{"compound": "tetragonal Ta₆VCrMn₈", "space_group": "#139", "method": "GGA-PBEsol", "remark": "without LO-TO splitting", "highest zone-center phonon [cm-1]": 320}
{"compound": "tetragonal Hf₄Ru₅Zn", "space_group": "#123", "method": "PET-MAD-S 1.6 (machine-learned potential)", "remark": "without LO-TO splitting", "highest zone-center phonon [cm-1]": 214}
{"compound": "orthorhombic Al₂GaPAs₂", "space_group": "#44", "system": "+6.75% shear, axes [100] and [001]", "method": "GGA-PBEsol", "remark": "without LO-TO splitting", "highest zone-center phonon [cm-1]": 423}
{"compound": "PdCo2PtIn2", "space_group": "P3m1", "method": "PET-OMat-S (machine-learned potential)", "remark": "without LO-TO splitting", "highest zone-center phonon [cm-1]": 190}
{"compound": "InAl6P6Sb", "space_group": "R3m", "method": "PET-OMAD-S (machine-learned potential)", "remark": "without LO-TO splitting", "highest zone-center phonon [cm-1]": 456}
{"compound": "orthorhombic Cr₂WCo₅", "space_group": "#65", "method": "HSE", "remark": "doubtful: the cell isn't fully relaxed; without LO-TO splitting", "highest zone-center phonon [cm-1]": 287}
{"compound": "rhombohedral YInTeSe", "space_group": "#160", "method": "SevenNet-0 (machine-learned potential)", "remark": "without LO-TO splitting", "highest zone-center phonon [cm-1]": 158}
{"compound": "AlB2-type TaB2", "space_group": "P6/mmm", "system": "+2.4% uniaxial strain along [11-20]", "method": "GGA-PBEsol", "remark": "without LO-TO splitting", "highest zone-center phonon [cm-1]": 801}
{"compound": "orthorhombic Ta₂O₅", "space_group": "#65", "system": "Cmmm starting structure", "method": "GGA-PBEsol", "remark": "without LO-TO splitting", "highest zone-center phonon [cm-1]": 855}
{"compound": "tetragonal ordered Sr₀.₇₅Ca₀.₂₅S", "space_group": "#123", "method": "PET-OMat-S+D3(BJ) (machine-learned potential)", "remark": "without LO-TO splitting", "highest zone-center phonon [cm-1]": 281}
{"compound": "monoclinic La₃Ru₂Al₃", "space_group": "#12", "method": "GGA-PBEsol", "remark": "without LO-TO splitting", "highest zone-center phonon [cm-1]": 338}
{"compound": "monoclinic Au₂AgSn₆", "space_group": "#12", "method": "SevenNet-l3i5 (machine-learned potential)", "remark": "without LO-TO splitting", "highest zone-center phonon [cm-1]": 103}
{"compound": "ScZrFeGe2", "space_group": "C2/m", "method": "GGA-PBEsol", "remark": "without LO-TO splitting", "highest zone-center phonon [cm-1]": 340}
{"compound": "tetragonal PtPd₂Al", "space_group": "#123", "method": "PET-OMat-S (machine-learned potential)", "remark": "without LO-TO splitting", "highest zone-center phonon [cm-1]": 226}
{"compound": "monoclinic YSc₂Ga₃N₆", "space_group": "#8", "method": "PET-MAD-S 1.6 (machine-learned potential)", "remark": "without LO-TO splitting", "highest zone-center phonon [cm-1]": 699}
{"compound": "2H-SiC", "space_group": "#186", "system": "hexagonal wurtzite as starting point", "method": "GGA-PBEsol", "remark": "without LO-TO splitting", "highest zone-center phonon [cm-1]": 826, "expt.": "SiC (3-layer polytype, F-43m): highest zone-centre phonon 795 cm⁻¹ (Raman)"}